Calculated properties

1. S2 Ta1 Te2 W1, two-dimensional crystal: DFT (PBEsol) (remark: without LO-TO splitting) highest optical phonon frequency at Γ 342 cm-1
2. ordered GaSe₀.₅S₀.₅ (space group P3̄m1): RPBE+D3 (remark: without LO-TO splitting) highest optical phonon frequency at Γ 337 cm-1 [expt.: GaSe0.5S0.5 (alloy, layered hexagonal, P63/mmc): highest zone-centre phonon = 340 cm⁻¹ (Raman spectroscopy)]
3. B1 HfN: DFT (LDA) (remark: without LO-TO splitting) highest optical phonon frequency at Γ 520 cm-1
4. Al1 Ga1 In2 Sb4 (space group R3m): PET-MAD-S 1.6 (machine-learned potential) (remark: without LO-TO splitting) highest optical phonon frequency at Γ 310 cm-1
5. H1 Li1 (space group Fm3̄m), uniaxial [110] strain of +1.5%: PBE+D3(BJ) (remark: without LO-TO splitting) highest optical phonon frequency at Γ 702 cm-1 [expt.: unstrained H1 Li1 (Fm-3m): highest zone-centre phonon = 590.4 cm⁻¹ (zone-centre TO phonon)]
6. ScBi2AlO6 (space group P-6m2): MACE-MPA-0+D3(BJ) (machine-learned potential) (remark: without LO-TO splitting) highest optical phonon frequency at Γ 713 cm-1
7. WMoS4 (space group P-6m2): PBEsol+D3(BJ) (remark: without LO-TO splitting) highest optical phonon frequency at Γ 477 cm-1
8. Al1 As1 Ga1 Sb1 (space group P3m1): PET-OMAD-S (machine-learned potential) (remark: without LO-TO splitting) highest optical phonon frequency at Γ 342 cm-1
9. Cl1 F1 Pb1 (space group P6₃/mmc), uniaxial [0001] strain of +0.5%: DFT (PBE) (remark: without LO-TO splitting) highest optical phonon frequency at Γ 237 cm-1
10. O2 Zr1 (space group P4₂/nmc), uniaxial [110] strain of +1%: DFT (PBEsol) (remark: without LO-TO splitting) highest optical phonon frequency at Γ 639 cm-1 [expt.: unstrained O2 Zr1 (tetragonal, P42/nmc): highest zone-centre phonon = 648 cm⁻¹ (powder, Raman spectroscopy)]
11. ordered Si₀.₅Ge₀.₅ (space group P2₁/m): DFT (LDA) (remark: without LO-TO splitting) highest optical phonon frequency at Γ 496 cm-1 [expt.: Si0.5Ge0.5 (diamond-type random alloy, Fd-3m): highest zone-centre phonon = 490 cm⁻¹ (film, 300 K, Raman scattering)]
12. Ge1 S1 Se1 (space group P6₃mc): PET-OMat-S+D3(BJ) (machine-learned potential) (remark: without LO-TO splitting) highest optical phonon frequency at Γ 353 cm-1
13. Pd5Ni3 (space group Cmm2): PET-OMat-S (machine-learned potential) (remark: without LO-TO splitting) highest optical phonon frequency at Γ 243 cm-1
14. Sb2 Te3 (space group R3̄m): DFT (LDA) (remark: without LO-TO splitting) highest optical phonon frequency at Γ 171 cm-1 [expt.: highest zone-centre phonon = 165 cm⁻¹ (rhombohedral, Raman spectroscopy)]
15. HfZrGeSiSe8 (space group I-4): MACE-MPA-0 (machine-learned potential) (remark: without LO-TO splitting) highest optical phonon frequency at Γ 262 cm-1
16. beta1-Ni₃Si: DFT (r2SCAN) (remark: without LO-TO splitting) highest optical phonon frequency at Γ 339 cm-1
17. Hg3 Se2 Te1 (space group Imm2): SevenNet-l3i5 (machine-learned potential) (remark: without LO-TO splitting) highest optical phonon frequency at Γ 158 cm-1
18. GeSi3 (space group P3m1): DFT (PBE) (remark: without LO-TO splitting) highest optical phonon frequency at Γ 481 cm-1 [expt.: Si0.75Ge0.25 (diamond-type random alloy, Fd-3m): highest zone-centre phonon = 502 cm⁻¹ (film, 300 K, Raman scattering)]
19. AlN (space group P63/mmc): DFT (LDA) (remark: without LO-TO splitting) highest optical phonon frequency at Γ 796 cm-1 [expt.: AlN (F-43m): highest zone-centre phonon = 646 cm⁻¹ (film, infrared spectroscopic ellipsometry)]
20. Al2 Se4 Zn1 (space group I4̄), uniaxial [001] strain of -2%: DFT (PBE) (remark: without LO-TO splitting) highest optical phonon frequency at Γ 359 cm-1
21. Cl1 Ta2 (space group C2/m): SevenNet-l3i5 (machine-learned potential) (remark: without LO-TO splitting) highest optical phonon frequency at Γ 223 cm-1
22. Co1 Cr2 Mn1 (space group P3m1): PET-OMat-S (machine-learned potential) (remark: without LO-TO splitting) highest optical phonon frequency at Γ 300 cm-1
23. cubic perovskite YAlO₃: MACE-MPA-0+D3(BJ) (machine-learned potential) (remark: without LO-TO splitting) highest optical phonon frequency at Γ 776 cm-1
24. rutile SnO₂ (space group P4₂/mnm): DFT (PBE) (remark: without LO-TO splitting) highest optical phonon frequency at Γ 707 cm-1 [expt.: highest zone-centre phonon = 779.5 cm⁻¹ (rutile, powder, 80 K, Raman spectroscopy)]
25. aragonite-type PbCO₃: DFT (PBEsol) (remark: without LO-TO splitting) highest optical phonon frequency at Γ 1476 cm-1 [expt.: highest zone-centre phonon = 1477 cm⁻¹ (298 K, Raman spectroscopy)]
26. zinc-blende InP (space group F-43m): DFT (PBEsol) (remark: without LO-TO splitting) highest optical phonon frequency at Γ 295 cm-1 [expt.: highest zone-centre phonon = 305 cm⁻¹ (zinc blende, single crystal, 300 K, Raman scattering)]
27. Fe2 Mn1 Ni2 (space group I4mm): PET-OMat-S (machine-learned potential) (remark: without LO-TO splitting) highest optical phonon frequency at Γ 269 cm-1
28. Ag1 Ir1 Mo1 W1 (space group Pmm2): PET-OMat-S (machine-learned potential) (remark: without LO-TO splitting) highest optical phonon frequency at Γ 232 cm-1
29. ordered InP₀.₅As₀.₅ (space group R3m): PET-OMAD-S (machine-learned potential) (remark: without LO-TO splitting) highest optical phonon frequency at Γ 304 cm-1
30. Nb1 O6 Rb2 Ta1 (space group Pmm2): SevenNet-l3i5 (machine-learned potential) (remark: without LO-TO splitting) highest optical phonon frequency at Γ 813 cm-1
31. C, sheet, +1.2% uniaxial strain in its plane, at right angles to a shortest lattice vector: DFT (PBE) (remark: without LO-TO splitting) highest optical phonon frequency at Γ 1556 cm-1
32. β-LiAl (space group Fd-3m), -2% biaxial strain in the (111) plane: MACE-MPA-0 (machine-learned potential) (remark: without LO-TO splitting) highest optical phonon frequency at Γ 379 cm-1